Ba4PtSe3 (R-3m, No. 166) was studied in derived from perturbation theory for the dielectric response (r²SCAN), where its greatest of the three principal refractive indices equals 2.39 and its average transverse effective charge of platinum equals -2.06 e.
LiTaMoO6 (P-421m, No. 113) was studied in an independent-particle absorption spectrum (r²SCAN, shifted to G0W0's gap), where its refractive-index anisotropy at 285 nm equals 0.183, its refractive index n (λ = 285 nm) equals 2.70 and its calculated absorption onset relative to the band gap equals 0.62 eV.
Within PBEsol, HfRh2Pd (P4/mmm) is found to have a magnetic moment of 0.00 μB/atom.
Lu2Pd2Pb (Cmmm, No. 65) was studied in r²SCAN+rVV10, where its mass density equals 11.93 g/cm3, its cohesive energy of the solid equals 5.06 eV/atom and its total DOS at the Fermi energy equals 0.401 per eV per atom.
As measured, As2O3 (phase not stated) has a band gap of 4.0 eV. arsenious oxide (As2O3) (Pc, No. 7) was studied in DD-RSH-CAM with spin-orbit coupling, where its calculated electronic band gap equals 6.09 eV.
Within HSE06+D3, Ge(NH3)F2 (Cm, No. 8) is found to have a heat of formation of -1.17 eV/atom.
K3Na2Hg3 (P63/mcm, No. 193) was studied in r²SCAN, from the optical spectrum, where its conduction-electron plasma energy equals 2.94 eV.
KPH2 (Imm2) was studied in r²SCAN, of the electrons alone, at long wavelengths, where its real part of the refractive index equals 1.752 and its linear birefringence equals 0.178.
Within r2SCAN, Ir3Zn2Ge (P-3m1, No. 164) is found to have a magnetic moment of 0.00 μB/atom.
SrMg5As4 (P2/m) was studied in r²SCAN+rVV10, where its mass density equals 3.50 g/cm3, its energy relative to the most stable decomposition products equals 23 meV/atom and its cohesive energy of the solid equals 3.27 eV/atom.
Within r²SCAN+rVV10 with independent particles and HSE06's gap, AlSeF (P-6m2) is found to have an electronic contribution to the relative permittivity at the independent-particle level of 3.96, a polarization-dependent absorption edge shift of 0.34 eV, a theoretical maximum solar cell efficiency for a film 500 nm thick of 4.2 % and an absorption coefficient at 589 nm of 0.14 per μm.
Within r²SCAN+rVV10 with independent particles and r²SCAN+rVV10's gap, MgIn2SnP4 (I-42m, No. 121) is found to have an electronic contribution to the relative permittivity at the independent-particle level of 9.24 and a polarization-dependent absorption edge shift of 0.01 eV.
Within r2SCAN, Li3SrMg4Pt2 (R-3m, No. 166) is found to have a heat of formation of -0.46 eV/atom.
Within PBE, Sc4SnN3 (P3m1, No. 156) is found to have an average volume per atom of 14.3 Å3/atom.
Ta7Ga (Im-3m, No. 229) was studied in r2SCAN, where its average volume per atom equals 17.6 Å3/atom.
Within r2SCAN, Ti2P (P-62m) is found to have a magnetic moment of 0.00 μB/atom.
Within optB86b-vdW, Bi2ClF (C2/m) is found to have a heat of formation of -1.16 eV/atom.
Measurements on Mg3SbN (Pm-3m) find a smallest direct gap of 1.3 eV (film, 295 K, optical absorption onset). Mg3SbN (P63/mmc, No. 194) was studied in HSE06, where its calculated electronic band gap equals 0.00 eV.
Within r2SCAN, Li2PdSi3 (P63/mmc) is found to have an average volume per atom of 14.5 Å3/atom.
Within r²SCAN+rVV10, C4H3ON (P-1, No. 2) is found to have a heat of formation of -0.26 eV/atom.
In experiments on AgNbO3 (phase not stated), the band gap is 2.86 eV. Within HSE06, silver metaniobate (AgNbO3) (R-3, No. 148) is found to have a calculated electronic band gap of 3.85 eV.
Within an independent-particle absorption spectrum (r²SCAN+rVV10, shifted to G0W0's gap), CaLa2GeI4 (P-3m1) (gap: G0W0, wavelength: 1064, thickness: 500) is found to have a calculated absorption onset relative to the band gap of 0.06 eV, a polarization-dependent absorption edge shift of 0.29 eV, an absorption coefficient at 1064 nm of 10.91 per μm, a theoretical maximum solar cell efficiency for a film 500 nm thick of 25.7 %, a refractive index n (λ = 1064 nm) of 2.63 and a refractive-index anisotropy at 1064 nm of 0.095.
Within r²SCAN+D4, ZnTiH2Se4 (P-1, No. 2) is found to have a mass density of 4.18 g/cm3 and an energy relative to the most stable decomposition products of 102 meV/atom.
BiHg2BeF7 (P1, No. 1) was studied in HSE06, on the structure from r²SCAN, of the electrons alone, at long wavelengths, where its refractive index n (HSE06) equals 1.735 and its HSE06-calculated refractive-index anisotropy Δn equals 0.304.
Experiment gives MnSe (Fm-3m) a Néel temperature of 160 K. NiAs-type manganese monoselenide (transition: Néel) was studied in r²SCAN fit to orders, Monte Carlo, where its antiferromagnetic ordering temperature T_N by total-energy mapping equals 478 K.
When AlWO4 (C2/m) is measured, the volume is 9.78 Å³/atom (diffraction). AlWO4 (C2/m, No. 12) was studied in r2SCAN, where its average volume per atom equals 11.6 Å3/atom.
WMo3Te6Se2 (P-6m2, No. 187) was studied in r²SCAN+D4 (remark: or more), where its electron effective mass in the heaviest direction equals 50 m_0 and its largest principal effective mass of holes equals 50 m_0.
Within r2SCAN, NaPt3Cd2H (P4/mmm) is found to have a magnetic moment of 0.00 μB/atom.
Within r2SCAN, CsHgScI6 (P2/m, No. 10) is found to have an electron band mass of 0.59 m_0.
La3NpO8 (Cmc21, No. 36) was studied in r2SCAN, where its average volume per atom equals 14.8 Å3/atom.
CuTlGa2 (P4/nmm, No. 129) (non-spin-polarized) was studied in r2SCAN, where its heat of formation equals 0.03 eV/atom.
Within r2SCAN, CaNiGaGe (Cmcm, No. 63) is found to have a solar absorptance of a flat surface of 42 %, a LSPR quality factor −ε′/ε″ (λ = 633 nm) of 0.33, a R(633 nm) of 54 %, a light transmittance τ_v of a layer of thickness 10 nm under daylight illumination of 37 %, a ΔR between polarizations at 633 nm of 24 points and an imaginary part of the interband dielectric function averaged over 800–2500 nm of 23.5.